With r2SCAN, we obtain for tetragonal Ga6P2As3Sb [P-4m2] (+2% isotropic strain within the (001) plane) a V/N of 23.3 Å^3/atom.
Calculations on tetragonal AgAuAl2Se4 [I-4] with HSE06 yield a V/N of 24.5 Å^3/atom.
With optB88-vdW, we obtain for hexagonal VS [P-6m2] a V/N of 13.4 Å^3/atom. In the lab, VS (P63/mmc) shows a volume of 14.21 Å³/atom (diffraction).
Calculations on half-Heusler HfIrSb [F-43m] with r2SCAN yield a V/N of 20.8 Å^3/atom.
With rigid-ion Morse (force field), we obtain for Ruddlesden-Popper Ba2SnO4 [I4/mmm] (+1% axial strain in the [001] direction) a V/N of 16.5 Å^3/atom. Experiment gives unstrained Ba2SnO4 (I4/mmm) a volume of 16.17 Å³/atom (diffraction).
With r²SCAN+rVV10, we obtain for monoclinic PbCdSn2Se4 [C2/m] (+1.5% isotropic strain within the (010) plane) a V/N of 26.9 Å^3/atom.
Calculations on MnFe2Al [Fm-3m] with r2SCAN (remark: not the ground state) yield a V/N of 12.4 Å^3/atom.
Calculations on tetragonal Cu2PS4 [I-42m] (+2.4% isotropic strain within the (001) plane) with r²SCAN+D3(BJ)-ATM yield a V/N of 19.1 Å^3/atom.
Calculations on monoclinic Ba2Ag5LaSe5S [Cm] with PBEsol yield a V/N of 24.8 Å^3/atom.
Calculations on hexagonal BiTeF [P63mc] with r2SCAN yield a V/N of 27.9 Å^3/atom.
With HSE06, we obtain for orthorhombic NbRh5 [Cmmm] (-2.4% isotropic strain within the (001) plane) a V/N of 13.7 Å^3/atom.
Calculations on Cd3ZnS3Te [Pm] (+1% biaxial strain in the (010) plane) with PBEsol yield a V/N of 25.6 Å^3/atom.
Calculations on rhombohedral ZnPSe3 [R-3] with r²SCAN+D3(BJ) yield a V/N of 22.7 Å^3/atom.
With HISS, we obtain for tetragonal Pt2Au [I4/mmm] a V/N of 15.8 Å^3/atom.
Calculations on In4AlN5 [Imm2] (+1.2% uniaxial strain along [010]) with SevenNet-l3i5 (machine-learned potential) yield a V/N of 15.0 Å^3/atom.
With PET-OMat-S (machine-learned potential), we obtain for monoclinic Ca4NiPt3Ga2 [Cm] a V/N of 21.2 Å^3/atom.
Calculations on trigonal BaLaAg2Sn2 [P-3m1] with r2SCAN yield a V/N of 29.5 Å^3/atom.
Calculations on orthorhombic I4BrF3 [Imm2] with rVV10 yield a V/N of 29.8 Å^3/atom.
Calculations on TiTeSe2S2 [P-1] (+2.4% biaxial strain in the (100) plane) with r²SCAN+D3(BJ) yield a V/N of 24.5 Å^3/atom.
Calculations on rhombohedral ordered Mg0.5Cd0.5Se0.5Te0.5 [R3m] with PBEsol+D3(BJ) yield a V/N of 29.0 Å^3/atom.
Calculations on chalcopyrite AgInSe2 [I-42d] (+1% biaxial strain in the (110) plane) with r²SCANh yield a V/N of 28.2 Å^3/atom. In the lab, unstrained AgInSe2 (I-42d) shows a volume of 27.00 Å³/atom (diffraction).
With r2SCAN, we obtain for hexagonal CsAcSe2 [P63/mmc] a V/N of 38.9 Å^3/atom.
Calculations on orthorhombic ordered Na2AuP0.5As0.5 [Amm2] with PBEsol yield a V/N of 21.8 Å^3/atom.
Calculations on tetragonal Hf2Sn [I4/mcm] with PBEsol yield a V/N of 21.6 Å^3/atom.
With LDA, we obtain for ZrTi3S8 [R-3m] (at 3 GPa) a V/N of 18.0 Å^3/atom.
Calculations on orthorhombic KBaI3 [Cmcm] with PET-OMat-S (machine-learned potential) yield a V/N of 50.3 Å^3/atom.
With r²SCAN+D3(BJ)-ATM, we obtain for orthorhombic Mg2GeO4 [Imma] a V/N of 10.2 Å^3/atom. Measurements on Mg2GeO4 (Fd-3m) find a volume of 10.01 Å³/atom (diffraction).
Calculations on rhombohedral PdPtH6 [R-3] (-1.6% isotropic strain within the (10-10) plane) with HSE06 yield a V/N of 8.5 Å^3/atom.
With MS0, we obtain for tetragonal Ta2WC2Si [I4mm] a V/N of 13.3 Å^3/atom.
Calculations on Ba2Bi2O2Te2S [C2/m] with HSE12s yield a V/N of 28.4 Å^3/atom.
With PBEsol, we obtain for CaMnS2O8 [C2/m] a V/N of 12.9 Å^3/atom.
With LDA, we obtain for Cu5Ge [R32] a V/N of 11.5 Å^3/atom.